PBEsol run on Sr4PBr5 [C2/m] finished: atomic volume = 34.7 Å³/atom
SevenNet-l3i5 (machine-learned potential) run on TiPdGe [P6̄2m] finished: atomic volume = 15.9 Å³/atom [expt.: volume 15.52 Å³/atom (293 K, diffraction)]
PET-MAD-S 1.6 (machine-learned potential) run on Ga₄Si₂TeSe [I4̄], at 4 GPa finished: atomic volume = 23.0 Å³/atom
r²SCAN run on Pb₂TiO₃F₂ [P4/nmm] finished: atomic volume = 14.3 Å³/atom
HSEsol run on LuScSi₂ [Amm2] finished: atomic volume = 18.6 Å³/atom
r²SCAN run on vacancy-ordered double perovskite Cs₂TeBr₆ finished: atomic volume = 37.6 Å³/atom [expt.: volume 35.71 Å³/atom (diffraction)]
HSE06+D3 run on N₃Cl [Cmc2₁], at 2 GPa finished: atomic volume = 15.7 Å³/atom
PET-MAD-S 1.6 (machine-learned potential) run on Pb₄CdS₃Se₂ [R3m] finished: atomic volume = 26.4 Å³/atom
MACE-MPA-0 (machine-learned potential) run on Ba₄Hg₂AsP₃ [P1], P1 configuration, 38% heteroatomic pairs finished: atomic volume = 31.8 Å³/atom
SG4 run on Ta₁₅Ru [Pm3̄m] finished: atomic volume = 17.4 Å³/atom
HSE06 run on FeCoMn [Pnma], +2% [010] uniaxial strain finished: atomic volume = 9.9 Å³/atom
MACE-MPA-0 (machine-learned potential) run on BaSrLaTaO6 [Cm] finished: atomic volume = 16.1 Å³/atom
r2SCAN+D3(BJ) run on C₃₆H₃₀O₆ [P1̄] (remark: doubtful: the cell isn't fully relaxed) finished: atomic volume = 9.2 Å³/atom
PET-OMat-S+D3(BJ) (machine-learned potential) run on ilmenite-type ZnSnO₃ [R3̄], -0.5% [0001] uniaxial strain finished: atomic volume = 11.6 Å³/atom
mBEEF run on TiNbN2 [P4/mmm], -0.8% biaxial strain in the (001) plane finished: atomic volume = 9.9 Å³/atom
r²SCAN run on Sn₂As₃O₁₀ [Cm] finished: atomic volume = 14.1 Å³/atom
r²SCAN run on SnSe [I4/m], at 3 GPa finished: atomic volume = 29.7 Å³/atom [expt.: SnSe (Fm-3m) at ambient pressure: volume 27.27 Å³/atom (diffraction)]
PBEsol run on Cs2AgBiBr6 [Fm-3m], +1% biaxial strain in the (111) plane finished: atomic volume = 35.3 Å³/atom
r²SCAN run on BaMg₂Si₂O₇ [C2/c], -2% [100] uniaxial strain finished: atomic volume = 13.0 Å³/atom [expt.: unstrained BaMg2Si2O7 (C2/c): volume 13.19 Å³/atom (diffraction)]
r²SCAN run on CsOsBr₆ [R3̄m] finished: atomic volume = 37.3 Å³/atom
PBEsol run on MoAu5 [P2/m], +1.6% biaxial strain in the (001) plane finished: atomic volume = 17.0 Å³/atom
PBEsol run on V₅Ge₃ [P6₃/mcm], -3% (0001) biaxial strain finished: atomic volume = 13.0 Å³/atom [expt.: unstrained V5Ge3 (P63/mcm): volume 14.23 Å³/atom (diffraction)]
r²SCAN run on ZrNbO₄ [R3̄m], +2% [0001] uniaxial strain finished: atomic volume = 10.7 Å³/atom
PBEsol run on A15 Cr₃Rh, -1% (001) biaxial strain finished: atomic volume = 11.8 Å³/atom